Computed values

Task: estimate the DFT (PBEsol) result for MnSe2 in Pa-3 (remark: not the ground state).
Answer: lattice constant a 5.795 Å, density 7.267 g/cm³, mean distance to the nearest neighbour 2.398 Å and shortest distance between two atoms 2.398 Å

Q: What does DFT (PBE) give for a 2D slab of Ti2SnZrSe8?
A: The work function is 5.52 eV.

Task: estimate the DFT (r2SCAN) result for Bi2LaO4Cl in P4/mmm.
Answer: calculated widest gap near the Fermi level 1.684 eV and calculated gap between filled and empty levels 1.684 eV
When Bi2LaO4Cl (P21/c) is measured, the band gap is 2.79 eV (powder, optical absorption edge).

Task: estimate the r2SCAN+D3(BJ) result for a sheet of AlSe in C2/m (1 layer).
Answer: mean distance to the nearest neighbour 2.448 Å, height between the outermost atoms 3.193 Å, lattice constant a 3.749 Å and lattice constant b 9.925 Å

Task: estimate the PBE+D3(BJ) result for a 2D slab of monoclinic As2Se3 in P21/c (1-layer).
Answer: formation energy 0.05 eV per atom

Task: estimate the RPBE result for CdSb4(001) surface in P21/c (d_slab = 13.6 Å).
Answer: electron affinity 4.34 eV

Q: What does PBEsol+D3(BJ) give for AgAu2(0001) surface in P-3m1 (d_slab = 7.0 Å)?
A: The surface energy is 1.59 J/m².

Task: estimate the DFT (PBEsol) result for PtRuMn2P2(100) surface in Pmn21 (d_slab = 7.3 Å).
Answer: density of states within about 0.2 eV of the Fermi level 0.695 states/eV per atom, spin polarisation near the Fermi level 3.75 % and largest spin moment on one atom 2.994 μB

Q: What does DFT (PBE) give for PbTaSe2 in P-6m2?
A: The formation energy is -0.66 eV per atom.

Q: What does DFT (PBEsol) give for ZnMn(110) surface in Pm-3m (d_slab = 6.2 Å)?
A: The work function is 4.75 eV.

Q: What does PBE+D3(BJ) give for Bi2Te3 in R-3m?
A: The lattice constant a is 4.387 Å, the lattice constant c is 30.28 Å, the density is 7.905 g/cm³, the mean distance to the nearest neighbour is 3.103 Å and the mean spacing of the layers is 10.09 Å.
Experimentally, Bi2Te3 (R-3m) has a = 4.384, c = 30.45 Å (rhombohedral, X-ray powder diffraction) and a density of 7.8587 g/cm³.

Q: What does WC give for the (110) surface of AuAgZn2 in Fm-3m (6.6 Å film) (remark: doubtful: it includes the strain energy of another functional's geometry)?
A: The surface energy is 0.96 J/m².

Task: estimate the DFT (LDA) result for ZrTiN2Cl2 in P2/m.
Answer: hole mass (harmonic mean over directions) 0.780 m_e

Q: What does PBE+D3(BJ) give for an arsenic dopant on a sulfur site (As_S) in 2H-MoS2 (As doping level: 6.25%)?
A: The calculated widest gap near the Fermi level is 0.510 eV and the calculated gap between filled and empty levels is 0.000 eV.

Q: What does DFT (PBEsol) give for BiSnCuAu(11-20) surface in P3m1 (d_slab = 8.7 Å)?
A: The surface energy is 0.71 J/m².

Q: What does rev-vdW-DF2 give for a lutetium dopant on a lanthanum site (Lu_La) in Al2LaGe2 in P-3m1 (substituted fraction x = 1/6)?
A: The substitution energy is 0.87 eV.

Q: What does DFT (PBE) give for rock-salt InN(001) surface (d_slab = 11.8 Å)?
A: The work function is 4.28 eV.

Q: What does revPBE give for hcp Cu in P63/mmc?
A: The volume is 12.3 Å³ per atom.
As measured, Cu (Fm-3m) has a volume of 11.58 Å³/atom (diffraction).

Task: estimate the DFT (PBEsol) result for a neutral Ga interstitial in In3Ga2AlP6 in P3m1 (36-atom cell) (remark: doubtful).
Answer: net spin moment of the cell 0.000 μB and largest spin moment on one atom 0.000 μB

Task: estimate the DFT (PBEsol) result for the (100) surface of Co2ZrSi2 in I4/mmm (7.4 Å film).
Answer: mean distance to the nearest neighbour 2.320 Å, distance between the film's outermost nuclei 5.840 Å and shortest distance between two atoms 2.187 Å

Q: What does PET-OMat-S (machine-learned potential) give for ordered Ga0.8Al0.2As in Cm?
A: The bulk modulus is 61 GPa.

Q: What does DFT (PBEsol) give for YLaO3 in P-3m1?
A: The lattice constant a is 3.776 Å, the lattice constant c is 11.82 Å, the density is 6.272 g/cm³, the mean distance to the nearest neighbour is 2.333 Å and the shortest distance between two atoms is 2.241 Å.

Q: What does LAK give for a neutral Ti interstitial in Hf3Ti3N4 in R32 (40-atom cell)?
A: The density of states within about 0.4 eV of the Fermi level is 0.388 states/eV per atom.

Q: What does DFT (PBEsol) give for a film with its surfaces parallel to the (110) planes of VScSi4 (≈8-Å-thick layer with the outermost Sc substituted by La, indices in the ordered crystal's lattice basis) (remark: doubtful: the cells may differ in a second way, such as a distortion that only some of them made, so their differences needn't come from the stated change)?
A: The work function is 3.47 eV.